DFT results

molybdic anhydride (P6₃, No. 173)
functional: r2SCAN meta-GGA
average volume per atom: 12 A^3/atom
experimental value: MoO3 (Pnma): volume = 12.68 Å³/atom (diffraction)

Na2PtBr6 (P-31m)
functional: r2SCAN+rVV10
calculated band-gap energy: 1.9 eV

alpha-thorium chloride
functional: HSE06 hybrid DFT
calculated band-gap energy: 5.4 eV

L21 Rh₂TiSn
functional: r2SCAN meta-GGA
maximum on-site magnetic moment: 0.35 μB
magnetic polarization J: 0.18 T
modulus of the electron spin polarization P(EF): 2 %
energy of the lowest non-ferromagnetic order relative to the ferromagnetic state: 4 meV per magnetic atom

MnV₂O₅ (C2/c, No. 15)
functional: r2SCAN+U
calculated direct band gap: 0.18 eV

PtSiS (Pbca, No. 61)
functional: r2SCAN meta-GGA
mass density: 8.53 g cm⁻³
cohesive energy of the solid: 5.24 eV per atom

BaFe4O7 (Pmmn)
functional: r2SCAN+U
magnetic moment: 0.0 μ_B/atom

TlRu2O4(AsO4) (C2)
functional: r2SCAN meta-GGA
maximum on-site magnetic moment: 1.14 μB
magnetic polarization J: 0.00 T
energy of the lowest non-ferromagnetic order relative to the ferromagnetic state: -169 meV per magnetic atom

SmTlPb2 (Cmcm)
functional: DFT (PBEsol)
f-electron excitation energy to the unoccupied bands in the Hubbard-I approximation: 5.8 eV

Ti2Fe3Al (P63/mmc)
functional: r2SCAN meta-GGA
mass density: 5.94 g cm⁻³
signed distance to the hull of all other phases (positive above): -29 meV/atom
cohesive energy of the solid: 4.80 eV per atom
total density of states (TDOS) at EF: 0.44 per eV per atom

Ba₂YAlSe₅ (P2₁/m, No. 11)
functional: r2SCAN+rVV10
average volume per atom: 29 A^3/atom

FeMoCl₆ (Cc, No. 9), transition: Curie
functional: PBE+U linear response, Monte Carlo
linear-response Curie temperature TC: 124 K

CsC₈P (C2/m, No. 12)
functional: r2SCAN+rVV10
average volume per atom: 14 A^3/atom

KLaO2 (R-3m)
functional: HSE06 hybrid DFT
calculated band-gap energy: 5.2 eV

ZrPd2Zn (Fm-3m)
functional: r2SCAN meta-GGA
mass density: 9.41 g cm⁻³
cohesive energy of the solid: 4.51 eV per atom
total density of states (TDOS) at EF: 0.57 per eV per atom

Ca₄Y₂Th₂Te₁₁ (P-3m1, No. 164)
functional: r2SCAN+rVV10
enthalpy of formation: -1.7 eV per atom

LuScNi₂Sn (Pmmn, No. 59)
functional: r2SCAN meta-GGA
enthalpy of formation: -0.6 eV per atom

Dy₃TiBi₅ (Pnma, No. 62)
functional: r2SCAN+rVV10
remark: 4f moments left out
magnetic moment: 0.0 μ_B/atom

CaZn₂P₂ (P-3m1, No. 164)
functional: LAK
enthalpy of formation: -0.9 eV per atom

Ca₂PtZn (Pmc2₁, No. 26)
functional: r2SCAN meta-GGA
mass density: 5.82 g cm⁻³
signed distance to the hull of all other phases (positive above): 2 meV/atom
cohesive energy of the solid: 3.54 eV per atom
total density of states (TDOS) at EF: 0.50 per eV per atom

perovskite YVO₃ (Pnma, No. 62)
functional: r2SCAN meta-GGA
mass density: 5.59 g cm⁻³
signed distance to the hull of all other phases (positive above): -44 meV/atom
cohesive energy of the solid: 6.77 eV per atom

Be₂AsN₃ (Cmc2₁, No. 36)
functional: r2SCANh
calculated band-gap energy: 5.1 eV

NaV₂O₄ (P2₁/m, No. 11)
functional: r2SCAN meta-GGA
mass density: 3.79 g cm⁻³
signed distance to the hull of all other phases (positive above): 44 meV/atom
cohesive energy of the solid: 5.63 eV per atom

cubic CsSnBr3 (Pm-3m)
functional: r2SCAN+rVV10
magnetic moment: 0.0 μ_B/atom

SrEuGe2 (Amm2)
functional: r2SCAN meta-GGA
shear modulus G: 32 GPa
modulus of elasticity: 77 GPa

CuCoF₆ (C2/m, No. 12)
functional: r2SCAN+U
maximum on-site magnetic moment: 3.19 μB
magnetic polarization J: 0.74 T

CsNa₂FeF₆ (C2/m, No. 12)
functional: r2SCAN+U
mass density: 3.04 g cm⁻³
signed distance to the hull of all other phases (positive above): 176 meV/atom

Cs₃LaCl₆ (R3, No. 146)
functional: r2SCAN0
enthalpy of formation: -2.5 eV per atom

Nb(BO₃)(TeO₃) (P3, No. 143)
functional: HSE06 hybrid DFT
calculated direct band gap: 4.43 eV
mass density: 4.51 g cm⁻³
signed distance to the hull of all other phases (positive above): 35 meV/atom

LiTi₂IrSn₂ (I-42d, No. 122)
functional: r2SCAN meta-GGA
magnetic moment: 0.0 μ_B/atom

CsK₂Au₃Bi₂ (C2/m, No. 12)
functional: HSE06 hybrid DFT
calculated band-gap energy: 1.2 eV

CsAgHgO₂ (C2/c, No. 15), ISPIN = 1
functional: r2SCAN+rVV10
average volume per atom: 22 A^3/atom